Computed values

Formula; Symmetry; Case; Method; Result; measured
triclinic Zr6CuO(1 -1 2) surface; P-1; -; r²SCAN; work function Φ 3.6 eV; -
monoclinic BiScO4; P2/c; -; a calculation of effective masses (r2SCAN on HSE06's structure, without spin-orbit coupling); VB1–VB2 splitting at the VBM 0.22 eV; -
monoclinic Hf2Bi; C2/m; spin-unpolarized; r2SCAN+rVV10; volume 23 Å³ per atom; -
LaPtIn; P-62m; -; r²SCAN; "ρ 10.35 g cm⁻³; ΔE vs. competing phases -62 meV atom⁻¹; energy of cohesion 5.11 eV/atom; DOS at EF 0.79 per eV per atom"; -
NbIrGe; Pnma; (101) surface; r²SCAN; specific surface energy 2.2 J/m^2; -
stannite Cu2HgGeTe4; I-42m; -; r²SCAN; net magnetic moment μ 0.0 μB per atom; -
tetragonal Mg30FeSnO32; P4/mmm; -; r2SCAN+U; "maximum local moment m_max 3.30 μ_B; magnetization 0.00 T; energy change from FM to the most stable non-FM ordering -4 meV per magnetic atom"; -
rhombohedral Zr2RhAl3; R-3m; -; r²SCAN; net magnetic moment μ 0.2 μB per atom; -
hexagonal NaBC; P63/mmc; -; r²SCAN; "shear modulus 119 GPa; E-modulus 280 GPa"; -
orthorhombic SrBi2; Cmcm; -; r2SCAN+rVV10, from the Fermi surface; average plasma frequency 4.47 eV; -
CaNi2(O2)(PO4)2; Fddd; -; r2SCAN+U; "magnetization 0.09 T; abs(P(EF)) 5 %; energy change from FM to the most stable non-FM ordering -22 meV per magnetic atom"; -
Cu3Ga3Te4Se2; C2; -; HSE06; theoretical direct band gap 1.31 eV; -
ilmenite-type zinc metatitanate; -; -; G₀W₀@r2SCAN, with spin-orbit coupling where it matters, averaged at 300 K, over all directions; ⟨mh*⟩ (G₀W₀) 1.60 m_0; -
stannite-type Cu2ZnSiTe4; -; -; AMSET without the carriers' screening of phonons (r2SCAN's bands fitted to HSE06's, with spin-orbit coupling); "AMSET-predicted Seebeck coefficient α at nh = 10¹⁹ cm⁻³ and T = 900 K 396 uV/K; Fröhlich scattering rate for holes in the pristine material at 900 K 39.7 per ps"; -
CuZn2(AsO4)2; P-1; -; r2SCAN+U; net magnetic moment μ 0.0 μB per atom; -
monoclinic PbZrO4; P2/c; temperature: 300; Boltzmann equation in r2SCAN; "κl,avg (300 K, phonon BTE, r2SCAN) 9.12 W m-1 K-1; 300 K lattice thermal conductivity (LTC) in the lowest-κ direction from r2SCAN Boltzmann transport calculations 7.20 W m-1 K-1; lattice thermal conductivity anisotropy ratio κ_max/κ_min at room temperature (BTE, r2SCAN) 1.50; average relative linewidth ⟨Γ/ω⟩ at room temperature from the r2SCAN phonon Boltzmann equation 1.73 %; wave-like tunneling fraction of the lattice thermal conductivity at room temperature from the Boltzmann transport equation with r2SCAN 3.92 %"; -
rhombohedral Zn3BeS4; R3m; -; Boltzmann equation in r2SCAN; "lattice thermal conductivity anisotropy ratio κ_max/κ_min at room temperature (BTE, r2SCAN) 1.14; 300 K lattice thermal conductivity (LTC) in the lowest-κ direction from r2SCAN Boltzmann transport calculations 16.86 W m-1 K-1; mean phonon Γ/ω (r2SCAN, 300 K) 1.2 %; κl,avg (300 K, phonon BTE, r2SCAN) 18.48 W m-1 K-1"; -
V2Cu; P21/m; -; r²SCAN; "shear modulus 68 GPa; E-modulus 178 GPa"; -
monoclinic Cd3In2S6; Cm; carriers: holes; a model fitted to full electron-phonon transport (PBEsol, on bands fitted to HSE06's, with spin-orbit coupling); optimal orientation-averaged p-type S²σ from a model fitted to full e-ph matrix elements 5.5 μW/(cm K²); -
Pr2BiTe; I41/amd; -; r2SCAN, with independent particles; "extinction coefficient k of the film at 365 nm 1.73; real part of the film's complex refractive index at 365 nm 2.78"; -
tetragonal germanium ditelluride (GeTe2); I-42d; -; r²SCAN; "a-axis lattice thermal conductivity at room temperature (r2SCAN, phonon BTE) 1.27 W m-1 K-1; lattice thermal cond. κ_latt ∥ b (T = 300 K, r2SCAN, Boltzmann eq.) 1.27 W m-1 K-1; r2SCAN BTE lattice thermal conductivity along c at room temperature 1.90 W m-1 K-1; phonon mean-free-path at a normalised accumulated thermal conductivity of 0.5 at room temperature (Peierls–Boltzmann equation, r²SCAN) 20.6 nm; isotopically pure average lattice thermal conductivity at room temperature (r2SCAN, BTE) 1.51 W m-1 K-1; relative weight of four-phonon processes in the scattering of heat-conducting phonons at room temperature (r2SCAN Boltzmann transport) 15.0 %"; -
1T-niobium ditelluride; P-3m1; -; G₀W₀@r2SCAN; "G0W0 electron lifetime at 2 eV 3.3 fs; electron IMFP at 2 eV (G0W0) 0.9 nm; electron IMFP at 5 eV (G0W0) 1.6 nm; τh at 2 eV (G₀W₀) 6.9 fs; G0W0 hole inelastic mean free path at 2 eV 4.0 nm"; -
β-USi2; P6/mmm; -; r²SCAN; net magnetic moment μ 0.0 μB per atom; -
LiInS2; Pna21; -; HSE06; theoretical direct band gap 3.35 eV; band gap 3.56 eV (295 K, optical transmittance)
zinc-blende aluminum phosphide; F-43m; -; r²SCAN; K0 90 GPa; bulk modulus 95 GPa
BiGaO3; Pcca; -; strained cells' levels (r2SCAN, without spin-orbit coupling); valence-band deformation potential 1.5 eV; -
HgInPSe; R3m; -; r2SCAN+rVV10; theoretical energy gap 0.2 eV; -
hexagonal SrAgP; P63/mmc; -; r²SCAN; "ρ 5.37 g cm⁻³; ΔE vs. competing phases -56 meV atom⁻¹; energy of cohesion 3.57 eV/atom"; -
hexagonal WAl5(30-34) surface; P6322; -; r²SCAN; specific surface energy 1.8 J/m^2; -
orthorhombic ZrAsTe; Immm; -; r²SCAN; "ρ 6.74 g cm⁻³; ΔE vs. competing phases -4 meV atom⁻¹; energy of cohesion 4.63 eV/atom; DOS at EF 0.12 per eV per atom"; -
orthorhombic Sr2Pt3Si5; Ibam; -; r²SCAN; net magnetic moment μ 0.0 μB per atom; -
orthorhombic Zr3CuO; Cmcm; -; r²SCAN; "shear modulus 69 GPa; E-modulus 180 GPa"; -